Computed values

Formula  Space group  System  Functional  Remark  Result  expt.
GeSn2N4  Pm, #6  -  PBE  -  theoretical density 5.661 g/cc; average nearest-neighbor distance 1.955 Å; unit-cell parameter a 8.419 Å; unit-cell parameter b 3.347 Å; unit-cell parameter c 8.658 Å; ∠(a, c) of the conventional cell 118.3 degrees  -
γ-ferrous orthosilicate  Fd-3m, #227  +1.5% biaxial strain in the (001) plane  PBE  -  theoretical density 4.740 g/cc; average nearest-neighbor distance 1.794 Å; shortest center-to-vertex distance in the Si coordination polyhedron 1.668 Å; longest Si bond length in the first coordination shell 1.668 Å; strain perpendicular to the (001) plane -1.382 %  unstrained Fe2SiO4 (γ (spinel), Fd-3m): density 4.849 g/cm³ (296 K, X-ray diffraction)
rock-salt titanium mononitride  -  +2% biaxial strain in the (110) plane  PBEsol  -  theoretical density 5.380 g/cc; average nearest-neighbor distance 2.111 Å; shortest center-to-vertex distance in the N coordination polyhedron 2.111 Å; longest N bond length in the first coordination shell 2.144 Å; strain perpendicular to the (110) plane -1.169 %  unstrained TiN (face-centred cubic, Fm-3m): density 5.4 g/cm³ (298 K)
BaSnO2  P4mm  -  rev-vdW-DF2  -  theoretical density 6.533 g/cc; average nearest-neighbor distance 2.343 Å; unit-cell parameter a 4.293 Å; unit-cell parameter c 3.973 Å; ⟨d_NN⟩ (Ba site, 4-fold coordination) 2.651 Å  -
TeSe  I4/mmm  -  PBEsol  -  theoretical density 6.535 g/cc; average nearest-neighbor distance 2.943 Å; unit-cell parameter a 8.447 Å; unit-cell parameter c 5.885 Å  -
HfZr2S6  P-3m1, #164  -  PBEsol  -  theoretical density 5.554 g/cc; average nearest-neighbor distance 2.530 Å; unit-cell parameter a 4.687 Å; unit-cell parameter c 8.694 Å; ⟨d_NN⟩ (S site, 4-fold coordination) 2.681 Å  -
spinel lithium manganate  -  -  PBEsol  -  theoretical density 4.598 g/cc; average nearest-neighbor distance 1.917 Å; unit-cell parameter a 8.054 Å; ⟨d_NN⟩ (Mn site, 6-fold coordination) 1.917 Å  density 4.2 g/cm³ (spinel), a = 8.238 Å (diffraction)
CaZn3O4  Cm, #8  -  PBEsol  -  theoretical density 4.776 g/cc; average nearest-neighbor distance 1.995 Å; unit-cell parameter a 12.13 Å; unit-cell parameter b 3.373 Å; unit-cell parameter c 5.771 Å; ∠(a, c) of the conventional cell 117.8 degrees  -
CSi5  C2/m  -  PBEsol  -  theoretical density 2.568 g/cc; average nearest-neighbor distance 2.065 Å; unit-cell parameter a 15.70 Å; unit-cell parameter b 3.555 Å; unit-cell parameter c 7.252 Å; ∠(a, c) of the conventional cell 103.1 degrees  -
AlBP2  P-6m2, #187  -  rev-vdW-DF2  -  theoretical density 2.027 g/cc; average nearest-neighbor distance 2.104 Å; unit-cell parameter a 3.644 Å; unit-cell parameter c 7.106 Å; ⟨d_NN⟩ (Al site, 3-fold coordination) 2.104 Å  -
SrPbTi2O6  P4/mmm, #123  P4/mmm order with 67% unlike pairs  PBEsol  doubtful: the cell's symmetry or starting geometry may have kept it from a lower structure  theoretical density 6.750 g/cc; average nearest-neighbor distance 2.116 Å  -
SbPbBiO6  P312  -  PBE  -  theoretical density 7.364 g/cc; average nearest-neighbor distance 2.101 Å; unit-cell parameter a 5.521 Å; unit-cell parameter c 5.415 Å; ⟨d_NN⟩ (Bi site, 6-fold coordination) 2.137 Å  -
magnesium metasilicate  Imm2, #44  started as Cm  PBEsol  -  theoretical density 3.852 g/cc; average nearest-neighbor distance 1.815 Å; unit-cell parameter a 2.803 Å; unit-cell parameter b 10.56 Å; unit-cell parameter c 5.845 Å; minimum distance from Mg to any other atom 1.992 Å  MgSiO3 (enstatite (orthorhombic pyroxene), Pbca): density 3.198 g/cm³ (single crystal, 298 K)
BaNi2Ge2  I4/mmm, #139  -  PBEsol  -  theoretical density 6.769 g/cc; average nearest-neighbor distance 2.554 Å; unit-cell parameter a 4.172 Å; unit-cell parameter c 11.28 Å; ⟨d_NN⟩ (Ba site, 16-fold coordination) 3.476 Å  -
Li2TaAsO6  R-3, #148  -  PBE  -  theoretical density 6.157 g/cc; average nearest-neighbor distance 1.894 Å; unit-cell parameter a 5.055 Å; unit-cell parameter c 13.37 Å; ⟨d_NN⟩ (As site, 6-fold coordination) 1.854 Å  -
Na2La2O3Se  Imm2, #44  -  PBE  -  theoretical density 4.240 g/cc; average nearest-neighbor distance 2.439 Å; unit-cell parameter a 4.715 Å; unit-cell parameter b 4.960 Å; unit-cell parameter c 15.10 Å; avg. 1NN shell distance (La site) 2.413 Å  -
SnPbZr2O6  Pmm2  -  PBE  -  theoretical density 6.747 g/cc; average nearest-neighbor distance 2.127 Å; unit-cell parameter a 4.126 Å; unit-cell parameter b 8.296 Å; unit-cell parameter c 4.346 Å  -
FeCo2Si6  P-3m1, #164  -  r2SCAN  -  theoretical density 5.021 g/cc; average nearest-neighbor distance 2.300 Å; unit-cell parameter a 3.760 Å; unit-cell parameter c 9.242 Å; ⟨d_NN⟩ (Fe site, 8-fold coordination) 2.309 Å  -
SbInP2  Cm, #8  -  PBEsol  -  theoretical density 5.257 g/cc; average nearest-neighbor distance 2.556 Å; unit-cell parameter a 14.93 Å; unit-cell parameter b 3.980 Å; unit-cell parameter c 9.539 Å; ∠(a, c) of the conventional cell 93.58 degrees  -
Pb3SeO6  P21/m, #11  -  rev-vdW-DF2  -  theoretical density 7.609 g/cc; average nearest-neighbor distance 1.974 Å; unit-cell parameter a 7.276 Å; unit-cell parameter b 5.823 Å; unit-cell parameter c 8.500 Å; ∠(a, c) of the conventional cell 105.1 degrees  -
SnGe4Pb  P21, #4  -  r2SCAN  -  theoretical density 6.199 g/cc; average nearest-neighbor distance 2.538 Å; unit-cell parameter a 7.376 Å; unit-cell parameter b 7.005 Å; unit-cell parameter c 7.377 Å; ∠(a, c) of the conventional cell 120.0 degrees  -
EuZnSi  Immm, #71  -  PBEsol  -  theoretical density 6.616 g/cc; average nearest-neighbor distance 2.645 Å; unit-cell parameter a 4.178 Å; unit-cell parameter b 7.286 Å; unit-cell parameter c 8.093 Å; ⟨d_NN⟩ (Si site, 3-fold coordination) 2.400 Å  -
Ca3ZnO4  P4/mmm, #123  -  PBEsol  -  theoretical density 4.097 g/cc; average nearest-neighbor distance 2.213 Å; unit-cell parameter a 3.318 Å; unit-cell parameter c 9.192 Å; ⟨d_NN⟩ (Zn site, 6-fold coordination) 2.283 Å  -
PbHgSe2  P-6m2, #187  -  rev-vdW-DF2  -  theoretical density 6.514 g/cc; average nearest-neighbor distance 2.730 Å; unit-cell parameter a 4.326 Å; unit-cell parameter c 17.80 Å; ⟨d_NN⟩ (Hg site, 3-fold coordination) 2.598 Å  -
Ba3VO5  I4/mcm, #140  -  LDA  -  theoretical density 6.168 g/cc; average nearest-neighbor distance 2.168 Å; unit-cell parameter c 11.61 Å; ⟨d_NN⟩ (V site, 4-fold coordination) 1.758 Å  -
B5Al3N8  P3m1, #156  -  r2SCAN  -  theoretical density 3.370 g/cc; average nearest-neighbor distance 1.607 Å; unit-cell parameter a 2.775 Å; unit-cell parameter c 18.25 Å; ⟨d_NN⟩ (B site, 4-fold coordination) 1.650 Å  -
OsCoNiSi6  P3m1  -  PBEsol  -  theoretical density 6.486 g/cc; average nearest-neighbor distance 2.319 Å; unit-cell parameter a 3.838 Å; unit-cell parameter c 9.562 Å; ⟨d_NN⟩ (Os site, 8-fold coordination) 2.440 Å  -
mercury(I) iodide  F-43m, #216  -  r2SCAN+D3(BJ)  -  theoretical density 5.905 g/cc; average nearest-neighbor distance 3.104 Å; unit-cell parameter a 7.169 Å; minimum distance from Hg to any other atom 3.104 Å  HgI (tetragonal, I4/mmm): density 7.7 g/cm³ (298 K)
Au  Fm-3m  +4.5% biaxial strain in the (001) plane  PBE  -  theoretical density 18.10 g/cc; average nearest-neighbor distance 2.896 Å; shortest center-to-vertex distance in the Au coordination polyhedron 2.896 Å; longest Au bond length in the first coordination shell 3.071 Å; strain perpendicular to the (001) plane -7.760 %  unstrained Au (fc cubic, Fm-3m): density 19.3 g/cm³ (293 K)
CsRbPb2Br6  P4/mmm, #123  -  PBEsol  -  theoretical density 4.553 g/cc; average nearest-neighbor distance 3.177 Å; unit-cell parameter a 5.875 Å; unit-cell parameter c 11.75 Å; ⟨d_NN⟩ (Br site, 2-fold coordination) 2.938 Å  -
PbGeP2  P3m1, #156  -  PBE+D3(BJ)  -  theoretical density 5.285 g/cc; average nearest-neighbor distance 2.417 Å; unit-cell parameter a 3.811 Å; unit-cell parameter c 8.536 Å; ⟨d_NN⟩ (Ge site, 4-fold coordination) 2.390 Å  -
TiWAl2Ni2  Imm2, #44  -  PBE  -  theoretical density 8.256 g/cc; average nearest-neighbor distance 2.539 Å; unit-cell parameter a 4.808 Å; unit-cell parameter b 4.987 Å; unit-cell parameter c 6.761 Å; ⟨d_NN⟩ (Ni site, 12-fold coordination) 2.641 Å  -